Computed values

Ga2BAs3 (space group Imm2, #44) | LDA | volume per atom 18.9 A^3/atom
ordered Hf0.75Zr0.25O2 (space group Amm2, #38), +1.6% biaxial strain in the (001) plane | MACE-MPA-0+D3(BJ) (machine-learned potential) | volume per atom 11.5 A^3/atom
zinc-blende ZnO | PBEsol | volume per atom 11.8 A^3/atom; vs measured: ZnO (P63mc): volume = 11.90 Å³/atom (293 K, diffraction)
Lu2ScIn9 (space group P-3m1, #164), -1.6% biaxial strain in the (11-20) plane | PET-OMAD-S (machine-learned potential) | volume per atom 22.5 A^3/atom
Y2Al2GeSi (space group C2/m), +3% biaxial strain in the (100) plane | PET-OMAD-S (machine-learned potential) | volume per atom 20.5 A^3/atom
Sc2Ge2Te5 (space group P-3m1, #164) | LDA | volume per atom 27.1 A^3/atom
GeSi2N4 (space group Pm, #6), -1.5% biaxial strain in the (100) plane | PBE | volume per atom 11.1 A^3/atom
B2AsSb (space group R3m), -1% uniaxial strain along [0001] | PBEsol | volume per atom 15.6 A^3/atom
ordered PbS0.2Te0.8 (space group I4/mmm, #139), +1% biaxial strain in the (001) plane | MACE-MPA-0 (machine-learned potential) | volume per atom 34.5 A^3/atom
h-ScN (space group P63/mmc) | PET-OMat-S (machine-learned potential) | volume per atom 13.6 A^3/atom; vs measured: ScN (Fm-3m): volume = 11.46 Å³/atom (diffraction)
Sb2GaAs3 (space group P3m1, #156) | SevenNet-l3i5 (machine-learned potential) | volume per atom 32.6 A^3/atom
Ba2TiSnO6 (space group P4mm, #99) | MACE-MPA-0 (machine-learned potential) | volume per atom 14.0 A^3/atom
ordered Ga1.5Al0.5O3 (space group R3, #146), -2.4% uniaxial strain along [1-100] | MACE-MPA-0+D3(BJ) (machine-learned potential) | volume per atom 9.4 A^3/atom
bcc Ca | LDA | volume per atom 37.7 A^3/atom; vs measured: Ca (Fm-3m): volume = 43.34 Å³/atom (diffraction)
Mo4AlC3 (space group P63/mmc, #194), +1.5% uniaxial strain along [11-20] | PET-OMAD-S (machine-learned potential) | volume per atom 11.8 A^3/atom
ordered In0.375Al0.625N (space group Cm, #8) | PET-OMat-S (machine-learned potential) | volume per atom 12.5 A^3/atom